First-principles data

According to r2SCAN, SmBiW2O9 [Pnma] has an E$_{f}$ of -2.50 eV/atom. At the r2SCAN+rVV10 level, MgZn2-type GdRu$_{2}$ shows an E$_{f}$ of -0.25 eV/atom. As measured, it has a formation enthalpy of -65.1 kJ/mol (powder, direct synthesis calorimetry). At the SCAN level, BaSnS$_{2}$ [P2$_{1}$/c, monoclinic] shows an E$_{f}$ of -1.50 eV/atom. At the BEEF-vdW level, NaCrSi2O6 [C2/c] shows an E$_{f}$ of -2.49 eV/atom. At the revPBE+D3 level, tungsten hexachloride [R$\bar{3}$, rhombohedral] shows an E$_{f}$ of -0.99 eV/atom. Experiment gives it a formation enthalpy of -593.7 kJ/mol (298.15 K). According to r2SCAN, BaGa$_{2}$Si$_{2}$O$_{8}$ [C2/c, monoclinic] has an E$_{f}$ of -2.78 eV/atom. According to HSE06, orthorhombic calcium hydride has an E$_{f}$ of -0.61 eV/atom. When it is measured, the formation enthalpy is -189 kJ/mol (298.15 K). At the revTPSS level, Nd$_{3}$Te$_{4}$ [I$\bar{4}$3d, cubic] shows an E$_{f}$ of -1.54 eV/atom. According to HSE06, CASN [Cc, monoclinic] has an E$_{f}$ of -1.40 eV/atom. At the PET-OMATPES (a learned potential that was trained on r2SCAN), at its own relaxed structure and not DFT's level, L12 FePd$_{3}$ [Pm$\bar{3}$m, cubic] shows an E$_{f}$ of -0.15 eV/atom. In the lab, FePd3 (Pm-3m) shows a formation enthalpy of -63.99 kJ/mol (high-temperature direct synthesis calorimetry). According to HSEsol, cyanospinel potassium tetracyanozincate has an E$_{f}$ of -0.10 eV/atom. When it is measured, the formation enthalpy is -100 kJ/mol (298 K). According to r2SCAN, corrected for spin-orbit coupling, rhodium triantimonide [Im$\bar{3}$, cubic] has an E$_{f}$ of -0.44 eV/atom. Experiment gives it a formation enthalpy of -135.2 kJ/mol, or -0.3503 eV/atom (powder, high-temperature direct synthesis calorimetry). At the HSE06+D3 level, potassium metavanadate [Pbcm, orthorhombic] shows an E$_{f}$ of -2.40 eV/atom. In the lab, it shows a formation enthalpy of -1170 kJ/mol, or -2.425 eV/atom (orthorhombic). According to r2SCAN+rVV10, Sr$_{2}$YbNbO$_{6}$ [P2$_{1}$/c, monoclinic] has an E$_{f}$ of -3.36 eV/atom. According to optB86b-vdW, Hf$_{3}$Ge$_{2}$ [P4/mbm, tetragonal] has an E$_{f}$ of -0.72 eV/atom. According to r2SCAN0, alpha-SnSe [Pnma] has an E$_{f}$ of -0.44 eV/atom. In the lab, it shows a formation enthalpy of -94.1 kJ/mol, or -0.488 eV/atom (298 K). According to LAK, CsErZnTe3 [Cmcm] has an E$_{f}$ of -1.22 eV/atom. At the r2SCAN level, rhombohedral Sb2Te3 [R-3m] shows an E$_{f}$ of -0.13 eV/atom. In the lab, it shows a formation enthalpy of -56.5 kJ/mol, or -0.117 eV/atom (rhombohedral, 298 K). At the rVV10 level, rock-salt NaCl [Fm-3m] shows an E$_{f}$ of -2.02 eV/atom. In the lab, NaCl (Fm-3m) shows a formation enthalpy of -411 kJ/mol (298 K, thermochemical table). At the B3LYP level, Ba2YGaTe5 [Cmc21] shows an E$_{f}$ of -1.57 eV/atom. At the r2SCAN+D4 level, B2 ScCu [Pm$\bar{3}$m, cubic] shows an E$_{f}$ of -0.26 eV/atom. At the HSE06+D3 level, Cs2CdGe3Se8 [P212121] shows an E$_{f}$ of -0.74 eV/atom. According to rVV10, vysotskite (PdS) [P42/m] has an E$_{f}$ of -0.39 eV/atom. As measured, PdS (P42/m) has a formation enthalpy of -75 kJ/mol, or -0.39 eV/atom (298 K, thermochemical tables). According to RPBE, CsGeB$_{3}$O$_{7}$ [Pna2$_{1}$, orthorhombic] has an E$_{f}$ of -2.11 eV/atom.